Calculated properties

Formula & Symmetry & System & Method & Remark & Result & experiment \\
\hline
Ca2MnI6 & - & Co(Mn) center in a sheet, substituted fraction x = 1/4 & GGA-PBEsol & - & calculated E_LUMO − E_HOMO 0.389 eV & - \\
BaGaTaO5 & #15 & - & r²SCAN & - & lattice parameter along the a axis 7.081 Å; lattice constant b 9.457 Å; cell parameter along the c axis 7.555 Å & - \\
CuAg3Hg2Si2Se4Te4 & #5 & - & r²SCAN & - & cell volume per atom 27.7 A^3/atom & - \\
Ca8PN4(001) & #216 & film thickness 5.2 Å & HSE & - & calculated electronic band gap 0.00 eV & - \\
Janus SnSSe & - & - & HSE06@PBE & - & calculated electronic band gap 1.58 eV & SnSSe (alloy, P-3m1): band gap = 1.59 eV (nanostructure, diffuse reflectance) \\
V4Al3(100) & #139 & film thickness 4.7 Å & r²SCAN & - & specific surface energy 2.46 J/m² & - \\
ScHfSb & #129 & neutral Sb(Sc) center, 24-atom supercell, referenced to the pure elements & GGA-PBEsol & - & energy of formation 2.66 eV & - \\
MgSc5Ir4(110) & #123 & film thickness 6.6 Å & HSE & - & electron work function 3.95 eV & - \\
Fe2CoPtNi2(110) & #99 & film thickness 3.6 Å & r²SCAN & - & electron work function 4.81 eV & - \\
Ta2VO6 & #12 & neutral v(V) center, 36-atom host supercell & HSE & - & mean radial shift ⟨Δr⟩ of the defect's first neighbours (negative if inward) 0.326 Å; maximum atomic displacement in the host lattice 0.515 Å & - \\
Nb3SBr7 & P3m1 & sheet, 2 layers & DFT-LDA & doubtful & CBM depth below vacuum 6.04 eV & - \\
InGa3AlP5 & #8 & - & PET-OMat-S (machine-learned potential) & - & bulk modulus 73 GPa & - \\
SnS2 & #227 & Mo(Sn) center, substituted fraction x = 1/16 & PBEsol+SOC & - & net spin magnetic moment per cell 1.998 Bohr magnetons; maximum atom-resolved spin moment 1.363 Bohr magnetons; maximum magnitude of the site-projected orbital moment 0.029 Bohr magnetons & - \\
Zn5S2SeTe2(11-20) & #160 & film thickness 8.1 Å & DFT-LDA & - & ionisation energy 5.61 eV & - \\
MgTi4Rh5(110) & #123 & film thickness 6.6 Å & r²SCAN & doubtful & electronic density of states near the Fermi level (within about 0.2 eV) 0.499 states/eV per atom & - \\
LaMn2BSi2 & P4/mmm & Ga substituting for Si, 1 in 8 & MACE-MPA-0 (machine-learned potential) & - & energy of substitution 0.39 eV & - \\